DFT results

With r²SCAN, we obtain for NbTi₂Al₆ intermetallic (space group C222, no. 21) (keeping the NbW₂Al₆ lattice) a mean nearest-neighbor separation of 2.653 Å and an average distance from the Ti site to its 10 nearest neighbors of 2.754 Å.
With r2SCAN+rVV10, we obtain for GeBiSbTe₄ (space group R-3m, no. 166) (external pressure of 2 GPa) a calculated minimum direct energy gap of 0.301 eV. As measured, GeBiSbTe4 (trigonal, R-3m) at ambient pressure has a band gap of 0.2 eV.
With SevenNet-0 (machine-learned potential), we obtain for FeNi2O4 (space group Fd-3m) (-1.5% biaxial strain in the (001) plane) an E_strain of 1.831 meV atom⁻¹ and a ⟨σ_∥⟩ (tension positive) of -1.923 GPa.
Calculations on galena (PbS) (space group Fm-3m) with PBE yield a Voigt–Reuss–Hill shear modulus of 30.40 GPa, an aggregate Young's modulus Y (VRH) of 76.57 GPa, a C11 of 125.8 GPa, a C12 of 16.72 GPa and a C44 of 20.11 GPa. In the lab, it shows a shear modulus of 31.9 GPa (galena, 298 K, Voigt-Reuss-Hill average), a Young's modulus of 83.3 GPa (galena), a C11 of 127 GPa (rock salt, 300 K), a C12 of 28.9 GPa (galena, 298 K) and a C44 of 23 GPa (300 K).
Calculations on HfSi5C6 (space group P3m1) with SevenNet-l3i5+D3(BJ) (machine-learned potential) yield a C44 of 33.81 GPa.
With PBE, we obtain for the tungsten chromium oxide WCrO₆ (space group P4/mmm, no. 123) (keeping the WMoO₆ lattice) a mean nearest-neighbor separation of 1.898 Å and an average distance from the Cr site to its 6 nearest neighbors of 1.899 Å.
With PBE, we obtain for ordered Cu₂Sb₀.₂₅As₀.₇₅ (space group Amm2, no. 38) (+0.5% (010) biaxial strain) an average volume per atom of 15.1 Å^3/atom.
Calculations on Be₃Cd₄SeTe₆ (space group Cm, no. 8) with PET-MAD-S 1.6 (machine-learned potential) yield a lowest zone-center optical phonon frequency (negative if imaginary) of 28.53 1/cm.
With PBEsol, we obtain for the titanium vanadium silicide Ti₃VSi₄ (space group Pm, no. 6) (external pressure of 5 GPa) a calculated VBM–CBM gap of 0.00 eV.
With PBE, we obtain for ordered Rb₀.₅Li₀.₅Ta₀.₅Nb₀.₅O₃ (space group R3m, no. 160) a directional harmonic mean hole mass ⟨1/m_h*⟩⁻¹ of 1.528 m_e.
Calculations on MgCd2S2Se (space group P3m1) (-1.6% biaxial strain in the (11-20) plane) with PBEsol yield a lowest zone-center optical phonon frequency (negative if imaginary) of 31.54 1/cm.
Calculations on ordered Mg₀.₅Zn₀.₅Se₀.₂₅Te₀.₇₅ (space group Fmm2, no. 42) with PBEsol yield a heat of formation of -0.67 eV per atom.
Calculations on CdSnP₂ chalcopyrite with PBEsol yield a B_0 of 65 GPa.
With SevenNet-l3i5 (machine-learned potential), we obtain for Ti₄Co₅Pt intermetallic (space group P4/mmm, no. 123) (remark: without LO-TO splitting) a highest-frequency Γ mode without LO–TO splitting of 242 1/cm.
With HSE06, we obtain for a nanosheet of ordered Hf₀.₅Zr₀.₅SeTe₀.₇₅S₀.₂₅ (uniaxially strained by +1% along a shortest lattice vector) (remark: doubtful: the step to a band edge, which was taken from another method's bands, may not hold here) a calculated minimum direct energy gap of 0.179 eV.
Calculations on MnFePtNi intermetallic (space group Pmmm, no. 47) with rSCAN yield a magnetization M of 2.02 μB per atom.